ordered Hf<sub>1.25</sub>Zr<sub>0.75</sub>O in #8 was studied in DFT-r2SCAN, where its mass density equals 10.99 g/cm3, its average nearest-neighbor distance ⟨d<sub>NN</sub>⟩ equals 2.268 Å, its lattice parameter along the a axis equals 10.22 Å, its b equals 6.356 Å, its cell parameter along the c axis equals 7.648 Å and its lattice angle β of the conventional cell equals 131.6 degrees. GeCu3 in P63/mmc was studied in DFT-r2SCAN, where its mass density equals 8.830 g/cm3, its average nearest-neighbor distance ⟨d<sub>NN</sub>⟩ equals 2.569 Å, its lattice parameter along the a axis equals 5.238 Å, its cell parameter along the c axis equals 4.167 Å and its average of the 12 shortest interatomic distances from the Ge site equals 2.602 Å. Experimentally, it has a = 4.169, c = 7.499 Å (D0_18, phase stable above 636 C). Hf<sub>2</sub>TaMo<sub>3</sub> in #35 was studied in DFT-r2SCAN, where its mass density equals 12.81 g/cm3, its average nearest-neighbor distance ⟨d<sub>NN</sub>⟩ equals 2.676 Å, its lattice parameter along the a axis equals 3.251 Å, its b equals 4.861 Å, its cell parameter along the c axis equals 13.55 Å and its average first-shell bond length around the Hf site equals 3.029 Å. PtAu in Pmma was studied in DFT-r2SCAN, where its mass density equals 19.74 g/cm3, its average nearest-neighbor distance ⟨d<sub>NN</sub>⟩ equals 2.783 Å, its lattice parameter along the a axis equals 4.783 Å, its b equals 2.793 Å, its cell parameter along the c axis equals 4.937 Å and its average of the 12 shortest interatomic distances from the Pt site equals 2.858 Å. Within DFT-r2SCAN, Ir<sub>2</sub>RhAg in #25 is found to have a mass density of 16.74 g/cm3, an average nearest-neighbor distance ⟨d<sub>NN</sub>⟩ of 2.667 Å, a lattice parameter along the a axis of 2.733 Å, a b of 3.822 Å, a cell parameter along the c axis of 5.652 Å and an average of the 12 shortest interatomic distances from the Ag site of 2.788 Å. Within DFT-r2SCAN, Y3PdLiAg in I4/mmm is found to have a mass density of 5.796 g/cm3, an average nearest-neighbor distance ⟨d<sub>NN</sub>⟩ of 3.078 Å, a lattice parameter along the a axis of 5.073 Å, a cell parameter along the c axis of 21.73 Å, an average distance between Ag and its 8 nearest neighbours of 3.156 Å and an average distance between Li and its 8 nearest neighbours of 3.155 Å. half-Heusler LiAlSi was studied in DFT-PBEsol, where its mass density equals 2.006 g/cm3, its average nearest-neighbor distance ⟨d<sub>NN</sub>⟩ equals 2.555 Å, its lattice parameter along the a axis equals 5.900 Å and its average of the 8 shortest interatomic distances from the Si site equals 2.555 Å. Experimentally, it has a = 5.931 Å (diffraction). ordered Mg<sub>0.875</sub>Cd<sub>0.125</sub>O in #65 was studied in DFT-r2SCAN, where its mass density equals 4.330 g/cm3, its average nearest-neighbor distance ⟨d<sub>NN</sub>⟩ equals 2.091 Å, its lattice parameter along the a axis equals 6.057 Å, its b equals 12.10 Å, its cell parameter along the c axis equals 4.297 Å and its average of the 6 shortest interatomic distances from the Cd site equals 2.228 Å.